DFT results

r²SCAN gives TlGaSi2O6 in P1 a volume of 15.4 Å³/atom.
Meep, on r2SCAN+U with the gap of HSE06 predicts that NiPdO2 in Pmna has a polarization extinction ratio (PER) of the wire grid at 365 nm of 16.5 dB and a TM transmittance of the wire-grid polarizer at 365 nm of 73 %.
When AgP2 (P21/c) is measured, the thermal conductivity is 1.2 W/(m K) (polycrystal, 295 K, less the electrons' part, lattice part of the measured thermal conductivity). r2SCAN+rVV10 predicts that AgP2 in P21/c (temperature: 300) has a maximum directional lattice thermal conductivity at 300 K from the Boltzmann transport equation with r2SCAN of 1.76 W/m·K, a mean κ_lat at 300 K with no phonon–isotope scattering (r2SCAN phonon BTE) of 1.35 W/m·K, a proportion of heat-carrying phonon scattering due to four-phonon interactions in an r2SCAN BTE calculation at 300 K of 24.0 %, a phonon mean free path at 50% cumulative lattice thermal conductivity at 300 K (BTE, r2SCAN) of 21.2 nm, a lattice thermal conductivity along the a axis at 300 K from the Boltzmann transport equation with r2SCAN of 1.35 W/m·K and a κL along b at 300 K (r2SCAN, phonon BTE) of 1.22 W/m·K.
r²SCAN gives Ge7Si in Pm a calculated bandgap of 0.62 eV.